wurtzite AlP / PET-OMat-S (machine-learned potential) / B0 83 GPa; vs experimental value: AlP (F-43m): bulk modulus = 95 GPa
tetragonal LaOF (P4/nmm) / PBEsol / theoretical band-gap energy 4.59 eV
fcc Ta / EAM (force field) / energy per atom referenced to the P42/mnm structure 61.21 meV atom⁻¹
trigonal Hg4S3Se (P3m1) / PBEsol / formation energy per atom -0.19 eV per atom
hexagonal TaWS4 (P-6m2), -1% biaxial strain in the (0001) plane / r²SCAN / D(E) averaged from about 0.2 eV below to about 0.2 eV above EF 0.376 states/eV per atom
CsCl-type IrAl / r²SCAN / average electron speed at the Fermi level 5.044 10⁵ m/s / m.p. 2664 K; vs experimental value: melting point = 2393 K (phase-diagram study by thermal analysis)
Cd3In2GeO8 (Cm) / PBEsol / minimum first-shell distance around O 1.787 Å / maximum first-shell O–neighbour separation r_max 2.238 Å
trigonal Ge7C (P3m1), -1.6% biaxial strain in the (0001) plane / r²SCAN (remark: doubtful: the k-mesh, or the interpolation on it, may be too coarse) / D(E) averaged from about 0.2 eV below to about 0.2 eV above EF 0.068 states/eV per atom
trigonal GaAl5N6 (P3m1) / HSE06@PBE / theoretical band-gap energy 4.83 eV
rhombohedral Li2V3SbO8 (R-3m) / r²SCAN / net spin moment 0.00 μB/atom
rhombohedral BaCdTe2 (R-3m), at 6 GPa / PET-OMAD-S (machine-learned potential) / V/N 30.1 Å³ per atom
cubic FePb2TaO6 (Fm-3m) / PBE (remark: not the ground state) / V/N 13.2 Å³ per atom
monoclinic SnSi11 (Cm) / HSE06@PBE (remark: doubtful: the step to a band edge, which was taken from another method's bands, may not hold here) / theoretical minimum direct energy gap 0.926 eV
GeCO4 (C2) / PBE (remark: doubtful) / directionally averaged hole effective mass (harmonic mean) 5.958 m₀
monoclinic MgZn3O4 (Pm), +1.5% biaxial strain in the (010) plane, other dimensions held / PBEsol / directionally averaged hole effective mass (harmonic mean) 0.600 m₀ / strain energy per atom 4.672 meV atom⁻¹ / direction-averaged in-plane stress σip (positive for tension) 4.426 GPa
RbLaZr2S6 (P4/mmm) / PBE / formation energy per atom -1.64 eV per atom
monoclinic Pb2SnTiO6 (P21/c) / PBE (remark: doubtful: it includes the strain energy of another functional's geometry) / formation energy per atom -1.86 eV per atom
rhombohedral MgZnSn2O6 (R3) / SevenNet-0 (machine-learned potential) (remark: without LO-TO splitting) / maximum zone-center phonon frequency (no LO-TO splitting) 585 cm⁻¹
tetragonal LaTeCl (P4/nmm), -3.6% uniaxial strain along [110] / PET-OMat-S (machine-learned potential) / strain energy per atom 11.14 meV atom⁻¹ / axial stress under uniaxial loading (tensile positive) -3.591 GPa
monoclinic Ca2GeO4 (P21/c), on the lattice of Ca2SiO4 / PBEsol / GH 37.87 GPa / isotropic Young's modulus in the Voigt–Reuss–Hill (VRH) scheme 101.3 GPa / Voigt-Reuss-Hill Poisson ratio ν_VRH 0.337 / polycrystalline P-wave velocity 6.318 km s⁻¹ / polycrystalline shear wave velocity 3.132 km s⁻¹
monoclinic SnGeSi2O8 (Pm), -0.75% biaxial strain in the (100) plane / r²SCAN / strain energy per atom 1.600 meV atom⁻¹ / direction-averaged in-plane stress σip (positive for tension) -3.430 GPa
monoclinic Tl2Na3Ag3Se4 (Cm) / PBE / average Tl-site bond length (11 nearest neighbors) 3.588 Å
tetragonal GeS2 (P42/nmc), -1.5% biaxial strain in the (001) plane / PBE+D3(BJ) (remark: without LO-TO splitting) / maximum zone-center phonon frequency (no LO-TO splitting) 460 cm⁻¹
tetragonal FeCu3Co4Mn4Ni4 (I4mm), at 5 GPa / r²SCAN / D(E) averaged from about 0.4 eV below to about 0.4 eV above EF 0.685 states/eV per atom / spin polarisation near the Fermi level -36.33 % / largest local magnetic moment (spin contribution) 3.295 μB